With HSE06, we obtain for SiGe$_5$N$_8$ (Cc, #9) an E$_f$ of -0.27 eV atom⁻¹. Calculations on moganite (SiO2) (C2/c) with PBEsol yield a volume per atom of 13.0 Å^3/atom. As measured, it has a volume of 12.67 Å³/atom (298 K, diffraction). Calculations on rock-salt silver monochloride with PBEsol yield a crystal density of 5.882 g/cm3, a mean NN distance of 2.725 Å, a cell length a of 5.449 Å and a mean bond length between the Ag site and its 6 nearest neighbours of 2.725 Å. As measured, it has a density of 5.5 g/cm³ (cerargyrite, NaCl type) and a = 5.549 Å (chlorargyrite, rock salt, 299 K, X-ray diffraction). With GW (G₀W₀@r2SCAN), we obtain for Ag2GeSeTe2 (Cmc21) a calculated E$_g$ of 0.49 eV. Calculations on CdZnO$_2$ (P4/mmm, #123) (uniaxial strain ∥ [001]: +3.6%) with PBEsol+U yield a calculated E$_g$ of 0.00 eV. Calculations on HgTa$_3$ (Pm-3n, #223) with SevenNet-l3i5 (machine-learned potential) yield an elastic stiffness c11 of 282.1 GPa, an elastic stiffness c12 of 129.1 GPa and an elastic stiffness c44 of -1.86 GPa. With r2SCAN, we obtain for AlSc$_2$N (P6$_3$/mmc, #194) a cell length a of 3.204 Å, a lattice constant c of 14.51 Å, a crystal density of 3.370 g/cm3 and a mean NN distance of 2.422 Å. With LDA, we obtain for HgNa$_2$S$_2$ (I4/mmm, #139) a calculated min. direct gap of 1.585 eV. Calculations on Mg$_4$RbP$_3$ (P4/mmm, #123) with PBEsol yield an E$_f$ of -0.64 eV atom⁻¹. With LAK, we obtain for GaIn$_2$YN$_4$ (P3m1, #156) an electron band mass of 0.16 m₀. With PET-MAD-S 1.6 (machine-learned potential), we obtain for Sn$_2$GeSiO$_8$ (C2/m, #12) a G$_{VRH}$ of 126.4 GPa, an E$_{VRH}$ of 321.9 GPa, a polycrystalline Poisson's ratio ν (Hill average) of 0.273, a longitudinal wave speed c$_L$ in a polycrystal of 8.030 km s⁻¹, a transverse elastic wave velocity in the polycrystal of 4.487 km s⁻¹ and a Debye characteristic temperature from elastic data of 684.1 K. With mBEEF, we obtain for Lu$_2$TeH$_4$ (R-3m, #166) (remark: doubtful: the cell isn't fully relaxed) a volume per atom of 12.6 Å^3/atom.